Calculated properties

DFT (PBE) predicts that HgMgC2O6 (R-3, no. 148) has a formation energy of -1.5 eV/atom. DFT (PBEsol) gives ZrOSe (I-4m2) a formation energy of -1.7 eV/atom. vdW-DF-C09 predicts that YHf2Zr (P-6m2, no. 187) has a formation energy of 0.1 eV/atom. MACE-MPA-0 (machine-learned potential) gives YAl3N4 (Pm, no. 6) a formation energy of -1.3 eV/atom. DFT-LDA gives Pd5In (Pmm2, no. 25) a formation energy of -0.2 eV/atom. DFT (PBE) predicts that Zn6SSe3Te2 (P3m1, no. 156) has a formation energy of -0.6 eV/atom. DFT (PBE) predicts that Ni7Cu6Ge2 (Fd-3m, no. 227) has a formation energy of 0.0 eV/atom. PET-OMat-S+D3(BJ) (machine-learned potential) predicts that In3GaSe2S2 (P3m1, no. 156) has a formation energy of -0.6 eV/atom. In experiments on ScAs (Fm-3m), the formation enthalpy is -268 kJ/mol (298 K, thermochemical tables). DFT (PBE) predicts that B1 ScAs has a formation energy of -1.4 eV/atom. DFT (PBEsol) predicts that WMn (R-3m) (remark: not the ground state) has a formation energy of 0.4 eV/atom. As measured, PbTiO3 (distorted CaTiO3 type, P4mm) has a formation enthalpy of -286.5 kcal/mol (298 K). DFT (PBE) predicts that cubic perovskite PbTiO3 (optimization started from an orthorhombic Pmmm cell) has a formation energy of -2.3 eV/atom. DFT (PBEsol) predicts that Ni4In3Al3 (P2/m) (remark: doubtful: it includes the strain energy of another functional's geometry) has a formation energy of -0.4 eV/atom.